First-principles data

Q: What does MACE-MPA-0+D3(BJ) (machine-learned potential) give for K1 O6 Sc1 Sn2 (Amm2)?
A: The arithmetic mean of the Voigt and Reuss shear moduli is 64.21 GPa, the isotropic Young's modulus in the Voigt–Reuss–Hill (VRH) scheme is 164.6 GPa, the Poisson's ratio (Voigt–Reuss–Hill average) is 0.282, the longitudinal acoustic velocity (polycrystalline average) is 6.433 km s⁻¹, the transverse sound velocity v_t of the polycrystalline aggregate is 3.544 km s⁻¹ and the θ_D from the mean sound velocity is 493.1 K.

Measurements on unstrained Cu2O (Pn-3m) find a highest zone-centre phonon of 79 meV (Γ4- (Γ15-) mode).
Q: What does DFT-PBE give for cuprite (Cu2O) (-1.2% isotropic strain within the (111) plane) (remark: without LO-TO splitting)?
A: The highest-frequency Γ mode without LO–TO splitting is 617 cm-1.

Q: What does DFT-PBE give for ordered Sn0.25Si0.25Ge0.5 (P3m1) (+3.6% [1-100] uniaxial strain)?
A: The E_strain is 9.217 meV/atom and the uniaxial stress σ (positive in tension) is 3.170 GPa.

As measured, B1 N1 (hexagonal, P63/mmc) has a band gap of 6.4 eV (approximate).
Task: estimate the non-SCC DFTB+LJ (tight binding) result for B1 N1 (Fmm2).
Answer: computed band gap E_g 3.72 eV

Q: What does MACE-MPA-0 (machine-learned potential) give for an ultrathin sheet of Sn1 Te4 Zr1?
A: The mean 2D Young's modulus is 29.00 N/m.

Task: estimate the DFT-PBEsol result for Zr2Ti2CoPt (C2/m).
Answer: density of electronic states g(E) within roughly 0.2 eV on either side of the Fermi level 0.952 states/eV per atom

Q: What does PBE+D3 give for Bi1 In1 O3 (Pnma) (+3% isotropic strain within the (001) plane)?
A: The computed band gap E_g is 2.18 eV.

Task: estimate the PBE+D3(BJ) result for C12 Li1 (P6/mmm) (+1.2% [1-100] uniaxial strain).
Answer: average lateral strain -0.002 %

Task: estimate the PET-OMAD-S (machine-learned potential) result for ordered Sn0.2Si0.8C (P3m1).
Answer: bulk modulus B 192 GPa

Task: estimate the HSE06@PBE result for CSi3O8 (Cmmm).
Answer: computed direct band gap 4.005 eV

Task: estimate the rev-vdW-DF2 result for C2 Hf1 Si1 (R3m) (-2% isotropic strain within the (0001) plane).
Answer: volume per atom 12.8 Å3/atom

Q: What does PET-OMat-S (machine-learned potential) give for B1 P1 (Fm-3m)?
A: The total energy per atom referenced to the zinc-blende (B3) structure is 1034 meV/atom.

Q: What does DFT-PBE give for ordered In0.5Ga0.5N (P3m1)?
A: The a is 3.398 Å, the length of lattice vector c is 22.25 Å, the D_calc is 6.345 g/cm³ and the average nearest-neighbour interatomic distance is 2.033 Å.

Q: What does DFT-PBEsol give for Co1 Mo2 Ru5 (Amm2) (+2% isotropic strain within the (010) plane)?
A: The density of electronic states g(E) within roughly 0.2 eV on either side of the Fermi level is 0.931 states/eV per atom.

Task: estimate the DFT-PBEsol result for N2 Sc1 Ti1 (P4/mmm).
Answer: lowest ω_opt(Γ) (< 0 if imaginary) 281.4 cm-1

Experimentally, Gd2O3 (Ia-3) has a volume of 15.70 Å³/atom (diffraction).
Q: What does MACE-MPA-0+D3(BJ) (machine-learned potential) give for hexagonal Gd2O3?
A: The volume per atom is 14.1 Å3/atom.